First-principles data

Q: What does r²SCAN+rVV10 give for Mg2CoSn (space group P63/mmc) (-1% uniaxial strain along [11-20])?
A: The cell volume per atom is 18 A^3/atom.

Q: What does PET-OMat-S (machine-learned potential) give for monoclinic RhCuTe₄ (space group #10)?
A: The highest zone-center phonon frequency of the computed cell is 209.8 cm-1.

Q: What does DFT-PBEsol give for tetragonal PrRuSi (space group #129) (remark: doubtful: a missing or small moment may come from starting with too little spin, or none)?
A: The mass per unit volume is 7.980 g cm⁻³, the mean nearest-neighbour (NN) spacing is 2.607 Å, the a-axis length is 4.149 Å, the c-axis length is 6.530 Å and the Ru-site bond length averaged over the 4 nearest neighbours is 2.424 Å.
In the lab, it shows a = 4.192, c = 6.88 Å (diffraction).

Task: estimate the DFT-PBEsol result for cubic Ca₂ZrFeO₆ (space group #225) (remark: doubtful).
Answer: cell volume per atom 12 A^3/atom

Q: What does PET-OMat-S (machine-learned potential) give for orthorhombic Cd₂ZnTe₃ (space group #36)?
A: The G_VRH is 15.33 GPa, the modulus of elasticity (Hill average) is 40.38 GPa, the Poisson's ratio (Voigt–Reuss–Hill average) is 0.317, the vL (polycrystal) is 3.232 km/s, the polycrystalline shear wave velocity is 1.672 km/s and the Debye temperature (elastic) is 172.1 K.

Task: estimate the DFT-PBEsol result for trigonal ScAlN₂ (space group #156).
Answer: c33 171.7 GPa, c44 73.79 GPa, Poisson's ratio (Voigt–Reuss–Hill average) 0.331, vL (polycrystal) 8.489 km/s, polycrystalline shear wave velocity 4.269 km/s and Debye temperature (elastic) 618.6 K

Task: estimate the DFT-HSE06 result for Ba2HgO2Br2 (space group C2/m) (+1.2% uniaxial strain along [001]).
Answer: calculated minimum direct energy gap 5.127 eV

Task: estimate the DFT-PBEsol result for rhombohedral Ti₂V₃Ni (space group #166).
Answer: formation energy -0.1 eV/atom

Task: estimate the DFT-r2SCAN result for LiNbO3-type ZnTiO₃ (space group #161) (-1.5% uniaxial strain along [0001]).
Answer: strain averaged over the two transverse directions 0.365 %

Q: What does HSE06+D3(BJ) give for 2H-WSe₂ (+1% uniaxial strain along [11-20], other dimensions held)?
A: The calculated minimum direct energy gap is 1.872 eV.
In the lab, unstrained WSe2 (2H, P63/mmc) shows a smallest direct gap of 1.78 eV (single crystal, 117 K, A exciton series limit, n = 2 to 5, thickness above 200 nm, exciton absorption series).

Q: What does DFT-r2SCAN give for cubic Y₄N₃ (space group #221)?
A: The formation energy is -1.6 eV/atom.

Q: What does CHGNet 0.3.0 (machine-learned potential) give for tetragonal La₂NiP₂ (space group #139) (+3% biaxial strain in the (100) plane) (remark: without LO-TO splitting)?
A: The maximum zone-center phonon frequency (no LO-TO splitting) is 320 cm-1.

Task: estimate the DFT-HSE06 result for rhombohedral Sr₂RhZn (space group #160) (remark: doubtful).
Answer: Fermi-surface average of vF 5.258 10⁵ m/s

Task: estimate the PET-MAD-S 1.6 (machine-learned potential) result for rhombohedral RaSnF₆ (space group #148).
Answer: B0 43 GPa

Q: What does DFT-r2SCAN give for orthorhombic Cs₂CdSe₂ (space group #72)?
A: The electron band mass is 0.28 m₀.

Q: What does PET-OMAD-S (machine-learned potential) give for rhombohedral Be₄GeSn (space group #166) (remark: without LO-TO splitting)?
A: The maximum zone-center phonon frequency (no LO-TO splitting) is 491 cm-1.